crystal  symmetry  method  result  observed
Cu1 O6 Po1 Ra2  I4/mmm  DFT (r2SCAN)  magnetic moment per atom 0.00 μB per atom  -
Fe2 Mo1 Ni1  P4/mmm  DFT (r2SCAN)  magnetic moment on the molybdenum atom -0.86 Bohr magnetons; magnetic moment on the iron atom 1.96 Bohr magnetons; magnetic moment on the nickel atom -0.46 Bohr magnetons  -
Hg2 I4 Pd1 Rb2  I4/mmm  r2SCAN+rVV10  first-neighbor distance r(Pd–I) 2.69 Å; first-neighbor distance r(Hg–Pd) 2.92 Å; first-neighbor distance r(Rb–I) 3.74 Å  -
Sr2LaMn2O7  I4/mmm  r2SCAN+U  computed electronic band gap 0.00 eV  -
Ce3 Rb4 Sc1 Te8  R-3m  r2SCAN+rVV10  ΔHf -1.60 eV/atom  -
Fr4PtO4  I4/m  r2SCAN+rVV10  absolute local spin moment on Pt including SOC 0.58 Bohr magnetons; absolute local spin moment on O including SOC 0.23 Bohr magnetons; total spin magnetic moment with spin-orbit coupling 1.79 μB per formula unit  -
Cu2 Nb3 Ti2  C2/m  DFT (r2SCAN)  elastic stiffness constant C46 -4.0 GPa  -
Mg1 Na2 O4 Si1  Pna21  DFT (r2SCAN)  electron effective mass along [100] 0.46 mₑ; c-axis electron effective mass 0.47 mₑ; electron mass parallel to the b-axis 0.47 mₑ  -
Al1 P1 S4  P-1  r2SCAN+SOC  hole-band spin splitting 0.00 meV; valence-band linear Rashba/Dresselhaus spin-splitting coefficient 0.00 eV Å; CB spin splitting 0.00 meV; spin-splitting parameter α of the conduction band 0.00 eV Å  -
Ag2 Al7 Y3  R-3m  DFT (r2SCAN)  ε′(633 nm) 3.0; absorptive part ε2 of the complex permittivity for 633 nm light 31  -
Ag2 Ge1 Mg1 Se4  I-4  r2SCAN+rVV10  unsigned quadrupole coupling constant (QCC) of Ge 0.377 MHz; highest NQR transition frequency for Ge 0.063 MHz; electric field gradient Vzz at Se 31.0 ×10²¹ V/m²; Se quadrupolar asymmetry parameter ηQ 0.07  -
C12H11Cl3N3Ru  P-1  hybrid DFT (HSE06)  computed electronic band gap 2.02 eV  -
Ag4 Ca2 La1  Immm  DFT (r2SCAN)  V/N 26.1 Å³/atom  -
Rb3AsSe4  Pnma  r2SCAN+rVV10 shifted to the HSE06 gap  refractive index along the a axis at 589 nm 2.39; real part of the refractive index for E ∥ b at 589 nm 2.37; refractive index nc at 589 nm 2.22  -
C10H13BrO4S  P-1  r2SCAN+rVV10  energy separation ΔE to the next valence band 0.00 eV  -
F6 Zn1 Zr1  Fm-3m  DFT (r2SCAN)  n-type DOS effective mass 35 mₑ; conduction-band effective DOS at 300 K 5.1e+21 per cm³; E_CB2 − E_CB1 0.00 eV; mh* 1.6 mₑ; hole DOS effective mass 14 mₑ; effective density of states in the valence band at 300 K 1.3e+21 per cm³  -
C12H15Cl3  P-1  r2SCAN+rVV10 shifted to the HSE06 gap  E_onset (direct absorption, α = 1/μm) 4.55 eV; computed E_onset − Eg 0.21 eV; E_onset (direct absorption, α = 10/μm) 4.61 eV; absorption coefficient at 589 nm from direct transitions 0.00 per μm; theoretical maximum power conversion efficiency of a 0.5 μm thick solar cell from direct absorption 0.0 %  -
TaV4Mo5  P4/mmm  DFT (r2SCAN)  first-neighbor distance r(V–Mo) 2.65 Å; first-neighbor distance r(Ta–Mo) 2.75 Å  -
SrBi(BO3)2  C2/c  DFT (r2SCAN)  density of states at the Fermi level with spin-orbit coupling 0.28 per eV per atom  -
Ba1 F6 Pd1  R-3m  DFT (r2SCAN)  elastic stiffness constant C11 90.7 GPa; elastic stiffness constant C12 40.7 GPa; elastic stiffness constant C13 32.3 GPa; elastic stiffness constant C33 124 GPa; elastic stiffness constant C44 19.3 GPa; elastic stiffness constant C14 -2.1 GPa  -
Li2MgSnBr6  R3  r2SCAN+rVV10  in-plane electron effective mass m*ab 0.63 mₑ; c-axis electron effective mass 3.6 mₑ  -
Au4BrCl3  Cmm2  r2SCAN+rVV10  conduction-band effective mass 1.10 mₑ  -
Bi1 O5 V1 Zn1  P21/c  DFT (r2SCAN)  unsigned quadrupole coupling constant (QCC) of Zn 11.5 MHz; highest NQR transition frequency for Zn 3.24 MHz; electric field gradient Vzz at V 2.34 ×10²¹ V/m²; V quadrupolar asymmetry parameter ηQ 0.34; unsigned quadrupole coupling constant (QCC) of V 2.94 MHz; highest NQR transition frequency for V 0.624 MHz  -
As3 O14 Sr5  P63/m  DFT (r2SCAN)  energy above the hull (EAH) 0.0 meV per atom; E_coh per atom 5.00 eV/atom; density 4.55 g/cc  -
Li2O2  Immm  DFT (r2SCAN)  shortest O–O distance 1.51 Å; first-neighbor distance r(Li–O) 2.00 Å  -
Ag3 Cr2 Mn1 Se6  C2/m  DFT (r2SCAN)  first-neighbor distance r(Cr–Se) 2.57 Å; first-neighbor distance r(Mn–Se) 2.61 Å; first-neighbor distance r(Ag–Se) 2.81 Å  -
Rh1 Sc4 Zn3  Pmmm  DFT (r2SCAN)  elastic stiffness constant C11 131 GPa; elastic stiffness constant C12 73.6 GPa; elastic stiffness constant C13 81.1 GPa; elastic stiffness constant C22 166 GPa; elastic stiffness constant C23 33.3 GPa; elastic stiffness constant C33 170 GPa  -
ordered Hf0.5Ti0.5F3  R-3m  GW (G₀W₀@r2SCAN)  computed electronic band gap 3.09 eV  -
Ga2 Hf2 Pt1  P4/mbm  DFT (r2SCAN)  ωp 2.45 eV; rms Fermi velocity ⟨v_F²⟩^(1/2) 3.48 ×10⁵ m/s; ρ0λ product 31.5 ×10⁻¹⁶ Ω m²; minimum unscreened plasma frequency 2.08 eV; largest principal plasma frequency 3.07 eV; resistivity–mean free path product along the best axis 21.8 ×10⁻¹⁶ Ω m²  -
MgAgSb  F-43m  r2SCAN+rVV10  G 21.6 GPa; Young's modulus E 58.7 GPa; Poisson ratio 0.36; density 6.19 g/cc; inverse volume compressibility 68.7 GPa; A^U 2.6  MgAgSb (I-4c2): Young's modulus 55 GPa (polycrystal, nanostructure, indentation)
As1 Co2 La1 N1  Cmcm  DFT (r2SCAN)  maximum spin moment within an atomic sphere 1.43 Bohr magnetons; average spin splitting in the highest 1 eV of occupied states 0.046 eV; mean spin-splitting energy over the first 1 eV of the unoccupied bands 0.058 eV  -
CsNaSe3  Cmc21  r2SCAN+rVV10  ΔHf -0.89 eV/atom  -